Computed values

At the AM05+U level, monoclinic Cu2InAlO4 (#12) shows a CBM effective mass of 0.43 mₑ.
According to PBE+D3(BJ), trigonal InAlAsSb (#156) (in the unit cell of InAlPSb) has an elastic tensor component C33 of 130.2 GPa, an elastic tensor component C44 of 19.84 GPa, a Poisson's ratio (Voigt–Reuss–Hill average) of 0.329, a speed of sound (longitudinal, polycrystalline) of 4.474 km s⁻¹, a S-wave velocity of the polycrystalline material of 2.260 km s⁻¹ and a Debye temperature from elastic constants of 250.0 K.
According to DFT-r2SCAN, cubic AuPd3 (#221) (in the unit cell of AuCu3) has a Fermi-surface average of v_F of 3.630 10⁵ m/s.
According to Stillinger-Weber (force field), monoclinic HgZn3S3Te (#8) (-1.5% axial strain in the [001] direction) has an E(ε) − E(0) of 1.324 meV atom⁻¹ and a uniaxial stress (+ tensile, − compressive) of -1.208 GPa.
In experiments on ZrSiO4 (body-centred tetragonal, I41/amd), the band gap is 6.5 eV (approximate). At the HSE06@PBE level, ZrSiO4 (Ima2) shows a calculated E_gap of 6.19 eV.
According to DFT (LDA), monoclinic Cd6SSe2Te3 (#12) has a cell volume per atom of 23.8 Å3/atom.
According to DFT (LDA), orthorhombic ScGe2TaO6 (#25) (remark: doubtful: it includes the strain energy of another functional's geometry) has a formation energy from the elements of -2.49 eV/atom.
Experimentally, Ca3PbO (Pm-3m) has a volume of 22.77 Å³/atom (diffraction). According to DFT-r2SCAN, antiperovskite Ca3PbO (Pm-3m) has a cell volume per atom of 22.8 Å3/atom.
At the r²SCAN+rVV10 level, monoclinic Ge5S2Se3 (#12) (at p = 1.5 GPa) shows a cell volume per atom of 20.5 Å3/atom.
At the DFT-r2SCAN level, orthorhombic TiTaGeSi3 (#21) ((010) plane strained biaxially by -4.5%) shows a lattice parameter along the a axis of 4.631 Å, a b of 8.589 Å, a c-axis lattice parameter of 8.241 Å, a calculated density of 7.817 g/cm³, a nearest-neighbor distance averaged over all atoms of 2.431 Å and a shortest bond length from Ti to its first coordination sphere of 2.467 Å.
According to DFT-PBE, orthorhombic W2IrAg (#25) has a cell volume per atom of 15.7 Å3/atom.
At the SevenNet-l3i5+D3(BJ) (machine-learned potential) level, orthorhombic Sr2Zr2OSe5 (#38) shows a cell volume per atom of 25.1 Å3/atom.
According to DFT-PBEsol, monoclinic Pt2Al9 (#14) has a lattice parameter along the a axis of 6.383 Å, a b of 6.363 Å, a c-axis lattice parameter of 8.892 Å, a calculated density of 5.863 g/cm³, a nearest-neighbor distance averaged over all atoms of 2.553 Å and a β (conventional cell) of 96.85 deg.
At the PW91 level, Sr2ZrSnO6 (P4/mmm) shows a CBM effective mass of 0.30 mₑ.
According to PET-OMat-S (machine-learned potential), trigonal Pb3Ge13 (#156) (at p = 4 GPa) has a cell volume per atom of 25.4 Å3/atom.
According to DFT-r2SCAN, rhombohedral ScTaC2 (#166) ((0001) plane strained biaxially by +0.8%) has a density of states within about 0.2 eV of the Fermi energy of 0.127 states/eV per atom, an E(ε) − E(0) of 2.677 meV atom⁻¹ and a ⟨σ_∥⟩ (tension positive) of 4.428 GPa.
As measured, unstrained InAs (zinc blende, F-43m) has a highest zone-centre phonon of 218.7 cm⁻¹ (300 K, micro-Raman backscattering). According to GFN1-xTB (tight binding), ZB indium arsenide ((110) plane strained biaxially by +2.25%) (remark: without LO-TO splitting) has a highest-frequency Γ mode without LO–TO splitting of 220 cm-1.
At the HSE03+SOC level, tetragonal AlGaN2 (#123) shows a calculated E_gap of 2.29 eV.
At the WC level, orthorhombic W3Mo5 (#35) (+2.4% axial strain in the [100] direction) shows a density of states within about 0.2 eV of the Fermi energy of 0.619 states/eV per atom.
At the DFT-PBE level, Sc2O2Se (I4/mmm) (at 5 GPa) shows a calculated direct gap E_g,dir of 2.050 eV.
At the DFT (LDA) level, trigonal MoSeTe (#164) shows a calculated direct gap E_g,dir of 1.262 eV.
At the MACE-MPA-0 (machine-learned potential) level, cubic Au4InSb (#216) (remark: without LO-TO splitting) shows a highest-frequency Γ mode without LO–TO splitting of 176 cm-1.
According to revPBE+D3(BJ), monoclinic Cu2PbO2 (#15) (remark: doubtful) has a m_h* (harmonic average over directions) of 1.758 mₑ.
According to optB88-vdW, monoclinic AgCu5Sn2 (#6) (+3% biaxial (100) strain at constant perpendicular cell length) has a calculated E_gap of 0.00 eV.
At the r²SCAN+rVV10 level, rhombohedral LiPd4AgAl2 (#166) shows a density of states within about 0.2 eV of the Fermi energy of 0.370 states/eV per atom.
At the DFT-PBE level, hexagonal Ba2Hf2Se3Te3 (#187) (at p = 3 GPa) shows a calculated E_gap of 0.00 eV.
According to MACE-MPA-0 (machine-learned potential), tetragonal Ba2SrSn3O9 (#123) has a cell volume per atom of 14.4 Å3/atom.
Experimentally, FeP (Pnma) has a formation enthalpy of -28 kcal/mol (298 K). At the PET-OMat-S (machine-learned potential) level, murashkoite (iron monophosphide) shows a formation energy from the elements of -0.62 eV/atom.
According to DFT-PBEsol, trigonal V2Si3C5 (#156) has a cell volume per atom of 10.8 Å3/atom.
At the DFT-PBEsol level, orthorhombic MnFeCoPt (#25) shows a net magnetic moment μ of 0.00 Bohr magnetons per atom.
According to vdW-DF-cx, C15 CaAl2 (at p = 1.5 GPa) has a density of states within about 0.2 eV of the Fermi energy of 0.468 states/eV per atom.
Experiment gives KCl (Fm-3m) a bulk modulus of 17.4 GPa (NaCl structure, 298 K, adiabatic). At the PET-OMAD-S (machine-learned potential) level, rock-salt KCl (Fm-3m) shows a bulk modulus of 18 GPa.